Simulation summary

formula	symmetry	case	theory	remark	result	observed
La4Zn3	R-3	-	PET-MAD-S 1.6 (machine-learned potential)	without LO-TO splitting	top optical phonon 128 cm⁻¹	-
CSe2	No. 62	-	DFT (LDA)	-	volume 25.0 Å³ per atom	-
Sr2WTiO6	C2/m	-2.4% uniaxial strain along [100]	r2SCAN-L	-	density of states within about 0.2 eV of the Fermi level 0.287 states/eV per atom	-
Rh2MgCaSi2	No. 164	-	DFT-PBEsol	-	calculated band gap 0.00 eV	-
CoSn	Pm-3m	on the lattice of CoAl	MS2	-	calculated band gap 0.00 eV	unstrained CoSn (P6/mmm): band gap = 0 eV (metallic, no gap)
AgCo2Ti2	No. 127	on the lattice of Hf2Co2Ag	DFT-r2SCAN	-	mean distance to the nearest neighbour 2.613 Å; mean distance from the Ti site to its 6 nearest neighbours 2.598 Å	-
PdCs2O2	No. 71	-	DFT-HSE06	-	calculated smallest direct gap 2.705 eV	-
NiZrGe2	No. 129	-	PET-OMat-S (machine-learned potential)	-	shear modulus (Hill average) 62.09 GPa; Young's modulus (Hill average) 157.9 GPa; elastic constant C11 179.9 GPa; elastic constant C12 71.82 GPa; elastic constant C13 92.00 GPa; elastic constant C33 163.8 GPa	-
C10H24N2NiO6	No. 5	-	optB86b-vdW+U	-	largest spin moment on one atom 1.799 μB	-
SnPbO3	No. 140	-	DFT-HSE06	-	density 9.239 g/cm³; mean distance to the nearest neighbour 2.171 Å; lattice constant a 5.707 Å; lattice constant c 8.255 Å; mean distance from the Pb site to its 8 nearest neighbours 2.742 Å	SnPbO3 (phase not stated): density = 8.1 g/cm³
SnIn4Se8	No. 160	-	DFT (LDA)	doubtful: it includes the strain energy of another functional's geometry	energy of formation -0.46 eV per atom	-
In7N2PAs4	No. 44	at 3 GPa	DFT-r2SCAN	-	longest distance from As to its first shell of neighbours 2.574 Å; change in volume -3.694 %	-
GaAuS2	No. 122	-	vdW-DF3-opt2	-	volume 21.3 Å³ per atom	-
NiFeSi	No. 194	-	DFT-PBEsol	-	lowest optical phonon at the zone centre (negative if imaginary) -69.93 cm⁻¹	-
OsKOCl4	No. 12	+0.8% uniaxial strain along [010]	r2SCAN+D3(BJ)	doubtful: the k-mesh, or the interpolation on it, may be too coarse	largest spin moment on one atom 0.668 μB	-
CaIr2In9	P6/mmm	on the lattice of BaIr2In9	TM	-	density of states within about 0.4 eV of the Fermi level 0.322 states/eV per atom	-
AlCuNi2	No. 10	-	MACE-MPA-0 (machine-learned potential)	-	energy of formation -0.27 eV per atom	AlCuNi2 (alloy, Pm-3m): formation enthalpy = -155.6 kJ/mol (high-temperature direct reaction calorimetry)
BiCsTe2	No. 160	-	DFT-r2SCAN	without LO-TO splitting	top optical phonon 126 cm⁻¹	-
WHfSe4	No. 10	-	DFT-HSE06	doubtful: it includes the strain energy of another functional's geometry	energy of formation -0.80 eV per atom	-
Ru11Si5	Pm-3m	-	HISS	doubtful: the cell isn't fully relaxed	calculated band gap 0.00 eV	-
SnCs2ClBr5	No. 107	-	PET-MAD-S 1.6 (machine-learned potential)	without LO-TO splitting	top optical phonon 269 cm⁻¹	-
NiAs-type NbS	P63/mmc	at 7.5 GPa	DFT-HSE06	-	volume 14.7 Å³ per atom	NbS (P63/mmc) at ambient pressure: volume = 15.42 Å³/atom (diffraction)
SnPt5Mg	No. 123	-	rVV10	-	density of states within about 0.2 eV of the Fermi level 0.720 states/eV per atom; shear modulus (Hill average) 60.29 GPa; Young's modulus (Hill average) 160.1 GPa; elastic constant C11 215.9 GPa; elastic constant C12 134.2 GPa; elastic constant C13 121.6 GPa	-
RuAg	No. 166	-	vdW-DF2	-	density of states within about 0.2 eV of the Fermi level 1.659 states/eV per atom; mean Fermi velocity 3.029 10⁵ m/s; energy relative to the P4/mmm structure -73.23 meV/atom	-